At the DFT (PBE) level, trigonal SnSi₂ (11-20) (P3m1, trigonal) (8.3 Å thick hydrogen-passivated film) shows an electron affinity χ of 3.45 eV.
According to HSE06@PBE, orthorhombic AgTlTe (010) (Pnma, orthorhombic) (t_film = 4.9 Å) (remark: doubtful: the cells may differ in a second way, such as a distortion that only some of them made, so their differences needn't come from the stated change) has an electron affinity χ of 3.06 eV.
According to revPBE, monoclinic AlNbO₄ (100) (C2/m, monoclinic) (t_film = 17.5 Å) has an electron affinity χ of 4.28 eV.
At the HSE06@PBE level, orthorhombic ordered Mg₀.₅Zn₀.₅O (010) (Pmc2₁, orthorhombic) (t_film = 16.8 Å) shows an electron affinity χ of 3.23 eV.
According to PBE+D3(BJ), the (100) surface of SnSiO4 (Pmn21) (4.4 Å film) has an electron affinity χ of 6.63 eV.
At the DFT (PBEsol) level, a (010) thin film of ordered Hf₀.₅Zr₀.₅O₂ (thickness t ≈ 10 Å (ordered-cell indices)) shows an electron affinity χ of 3.71 eV.
According to DFT (LDA), beta-Ga₂O₃ (100) (t_film = 11.9 Å) has an electron affinity χ of 5.21 eV. As measured, it has an electron affinity of 4 eV (single crystal, (100) face, photoemission spectroscopy).
According to DFT (LDA), chalcopyrite CuGaSe₂ (110) (t_film = 4.0 Å) has an electron affinity χ of 3.92 eV. As measured, CuGaSe2 (I-42d) has an electron affinity of 4 eV.
According to DFT (r2SCAN), a 2D form of rhombohedral Tl₂O (R-3m, rhombohedral) (1 monolayer) has an electron affinity χ of 3.83 eV.
According to DFT (PBE), tetragonal SrTiO₃ (100) (t_film = 10.9 Å) has an electron affinity χ of 3.79 eV. In experiments on SrTiO3 (Pm-3m), the electron affinity is 3.9 eV.
At the DFT (r2SCAN) level, the (100) surface of Cd4HgTe5 (Imm2) (4.6 Å film) shows an electron affinity χ of 3.31 eV.
At the revPBE+D3(BJ) level, orthorhombic HInO₂ (100) (Pmn2₁, orthorhombic) (t_film = 6.5 Å) shows an electron affinity χ of 4.59 eV.
According to hybrid DFT (HSE06), a 2D form of monoclinic ordered Sn₀.₅Ge₀.₅Sb₂Se₄ (C2/m, monoclinic) (1 monolayer) has an electron affinity χ of 4.85 eV.
According to PBE+D3(BJ), a sheet of CrBr2 (C2/m) (2 layers) (remark: not the ground state) has an electron affinity χ of 4.39 eV.
According to HSE06@PBE, a 2D form of monoclinic Sb₂SSeTe (Pm, monoclinic) (1 monolayer) (remark: doubtful) has an electron affinity χ of 4.17 eV.
According to rVV10, a sheet of W2S3Se (P2/m) (4 layers) has an electron affinity χ of 3.94 eV.